Task: estimate the PW91 result for monoclinic ordered Ga$_{0.5}$Al$_{0.5}$As$_{0.5}$Sb$_{0.5}$ (C2/m, #12).
Answer: cell volume per atom 21.9 Å^3/atom

Q: What does PET-OMat-S (machine-learned potential) give for hexagonal silver cobaltite (P6$_3$/mmc, #194)?
A: The cell volume per atom is 11.2 Å^3/atom.

Q: What does PBEsol give for tetragonal molybdenum monoarsenide (I4$_1$md, #109)?
A: The cell volume per atom is 15.9 Å^3/atom.

Q: What does revTPSS give for rhombohedral HfTaCSi (R3m, #160) (on the lattice of HfWCSi)?
A: The DOS within ~0.2 eV of E$_F$ is 0.700 states/eV per atom and the average electron speed at the Fermi level is 3.610 10⁵ m/s.

Task: estimate the PBE result for trigonal ZrTiTaN$_3$ (P-3m1, #164) (P-3m1 order with 33% unlike pairs) (remark: doubtful: it includes the strain energy of another functional's geometry).
Answer: formation energy -1.44 eV per atom

Task: estimate the PBEsol result for L11 NiCu.
Answer: lattice parameter along the a axis 2.476 Å, length of lattice vector c 12.24 Å, density ρ 9.374 g/cm³ and average nearest-neighbour interatomic distance 2.476 Å

Task: estimate the MACE-MPA-0 (machine-learned potential) result for orthorhombic cobalt metal (Cmcm, #63).
Answer: energy relative to the I4/mmm phase 166.0 meV/atom

Task: estimate the PBE result for orthorhombic ordered PtGe$_{0.5}$Si$_{0.5}$ (Pmm2, #25) (on the lattice of Ni2GeSi).
Answer: DOS within ~0.2 eV of E$_F$ 0.104 states/eV per atom

Q: What does PBEsol give for LuScSi2O7 (C2)?
A: The Hill shear modulus is 68.07 GPa, the E$_{VRH}$ is 178.4 GPa and the harmonic average of the effective mass of holes over crystal directions is 2.529 m_0.

Task: estimate the HSE06@PBE result for ZnSnO3 (R32) (-1.2% biaxial strain in the (0001) plane).
Answer: calculated band gap 2.81 eV
Experiment gives ZnSnO3 (phase not stated) a band gap of 3.5 eV (1e+20 carriers per cm³).

Task: estimate the LDA (VWN) result for rhombohedral Sb$_2$STe$_2$ (R3m, #160) (+1% biaxial strain in the (0001) plane, other dimensions held).
Answer: calculated minimum vertical band gap 0.446 eV

Q: What does PBEsol give for hexagonal NaB (P6$_3$/mmc, #194)?
A: The formation energy is 0.17 eV per atom.

Task: estimate the PBE+D3(BJ) result for tetragonal Li$_2$CdSiS$_4$ (I-4, #82) (-1% uniaxial strain along [001]).
Answer: cell volume per atom 20.1 Å^3/atom

Q: What does r²SCAN+D3(BJ)-ATM give for orthorhombic ordered Hf$_{0.25}$Zr$_{0.25}$Ti$_{0.5}$O$_2$ (Pmm2, #25)?
A: The cell volume per atom is 12.7 Å^3/atom.

Task: estimate the PBEsol result for LuAgS2 (I41/amd).
Answer: lowest q = 0 optical phonon frequency ν$_{opt}$ (minus sign if imaginary) -42.58 cm^-1

Q: What does r²SCAN give for tetragonal Mo$_2$Rh$_2$Cu (I4mm, #107)?
A: The DOS within ~0.2 eV of E$_F$ is 0.734 states/eV per atom.

Task: estimate the r²SCAN result for LiAu2As2 (I4/mmm).
Answer: formation energy -0.08 eV per atom

Task: estimate the PET-MAD-S 1.6 (machine-learned potential) result for tetragonal NbW$_2$ (I4/mmm, #139) (-0.8% biaxial strain in the (001) plane).
Answer: E(ε) − E(0) 2.291 meV/atom and mean biaxial stress (tension positive) -2.787 GPa

Q: What does PET-OMat-S (machine-learned potential) give for cubic Co$_3$AlB (Pm-3m, #221)?
A: The formation energy is -0.27 eV per atom.

Task: estimate the PBE+D3(BJ) result for trigonal hafnium(IV) telluride (P-3m1, #164).
Answer: DOS within ~0.2 eV of E$_F$ 0.298 states/eV per atom and average electron speed at the Fermi level 5.129 10⁵ m/s

Q: What does TPSS give for cubic Cs$_2$PdAuF$_6$ (Fm-3m, #225) (remark: doubtful: it includes the strain energy of another functional's geometry)?
A: The formation energy is -1.73 eV per atom.

Q: What does MACE-MPA-0 (machine-learned potential) give for tetragonal InGa$_2$PSb$_2$ (I-4m2, #119)?
A: The cell volume per atom is 28.3 Å^3/atom.

Task: estimate the r²SCAN result for Rh3Si2 (P-3m1) (+1% biaxial strain in the (0001) plane) (remark: without LO-TO splitting).
Answer: highest phonon wavenumber at q = 0 (without LO–TO splitting) 349 cm^-1

Q: What does r²SCAN give for tetragonal calcium wolframate (I4$_1$/amd, #141)?
A: The calculated minimum vertical band gap is 4.918 eV.

Task: estimate the PBEsol result for tetrataenite (FeNi) (+1% biaxial strain in the (001) plane).
Answer: lowest q = 0 optical phonon frequency ν$_{opt}$ (minus sign if imaginary) 212.8 cm^-1

Q: What does revPBE+D3(BJ) give for orthorhombic tridymite (SiO2) (C2221) (+4.5% uniaxial strain along [010], other dimensions held) (remark: doubtful)?
A: The harmonic average of the effective mass of holes over crystal directions is 2.774 m_0.

Task: estimate the PBEsol result for cubic AgF3Mn (#221) (remark: not the ground state).
Answer: net magnetization 0.00 Bohr magnetons per atom

Q: What does PBE0@PBE give for rhombohedral LuLiH$_2$F$_2$ (R3m, #160) (at 8 GPa)?
A: The calculated minimum vertical band gap is 5.937 eV.

Q: What does LDA give for hcp elemental ruthenium (P6$_3$/mmc, #194) (at 7.5 GPa)?
A: The cell volume per atom is 12.9 Å^3/atom.
Experimentally, Ru (P63/mmc) at ambient pressure has a volume of 13.55 Å³/atom (diffraction).

Q: What does PBEsol give for orthorhombic ordered Ga$_{0.2}$In$_{0.8}$P (Imm2, #44) (at 0.5 GPa)?
A: The calculated minimum vertical band gap is 0.723 eV.
Experimentally, Ga0.2In0.8P (alloy, F-43m) at ambient pressure has a band gap of 1.54 eV (single crystal, 300 K, direct, absorption).

Task: estimate the PBEsol result for orthorhombic InBPSb (Pmm2, #25).
Answer: lowest q = 0 optical phonon frequency ν$_{opt}$ (minus sign if imaginary) 53.97 cm^-1

Q: What does PET-OMAD-S (machine-learned potential) give for trigonal HfNb$_3$Si$_2$C$_6$ (P3m1, #156)?
A: The cell volume per atom is 13.1 Å^3/atom.